Calculated properties

Q: What does DFT (PBE) give for the neutral Hf self-interstitial (Hf_i) in cubic Hf (space group Fm-3m) (27 atoms per supercell, pure elements as reference)?
A: The formation enthalpy is 4.51 eV.

Q: What does DFT (PBE) give for a substitutional Ag impurity (Ag_Co) in face-centered cubic Co (1/27 substitution)?
A: The unit-cell edge length a is 3.544 angstrom, the ⟨d_NN⟩ (dopant site, 12-fold coordination) is 2.577 angstrom and the ΔV/V (per-atom volumes) is 2.192 %.

In the lab, GeSe (orthorhombic layered, Pnma) shows an ionisation energy of 5.48 eV (XPS).
Task: estimate the DFT (PBEsol) result for an isolated sheet of alpha-GeSe (2 monolayers).
Answer: ionization energy 4.57 eV

Q: What does DFT-LDA give for Ge3Si (space group P63mc) (remark: doubtful: the gap is so narrow that the bands may be crossed or inverted)?
A: The theoretical energy gap is 0.02 eV.